First-principles data

Compound  Symmetry  System  Theory  Compression modulus [GPa]  expt.
Ca2Ge  Pnma  -  r2SCAN+rVV10  39  -
ZrThC₂  I4₁/amd  treated as non-magnetic  r2SCAN meta-GGA  170  -
EuCaSi₂O₆  Fm3̄m  -  r2SCAN meta-GGA  213  -
AuCuGd₂Ge₂  Pmn2₁  -  r2SCAN meta-GGA  89  -
HfZrO2  P-6  -  r2SCAN meta-GGA  218  -
LiCdBO₃ (lithium cadmium borate)  P6̄  -  r2SCAN meta-GGA  97  -
IrEuGe  I4₁md  -  r2SCAN meta-GGA  101  -
TlLiPo  Pnma  -  r2SCAN+rVV10  25  -
Li₇B₂  P6̄m2  -  r2SCAN meta-GGA  24  -
ThCN  C2/c  -  r2SCAN meta-GGA  101  -
SnAg₂BaTe₄  I222  -  r2SCAN+rVV10  28  -
AlPO4  Cmcm  -  r2SCAN+rVV10  140  bulk modulus 118 GPa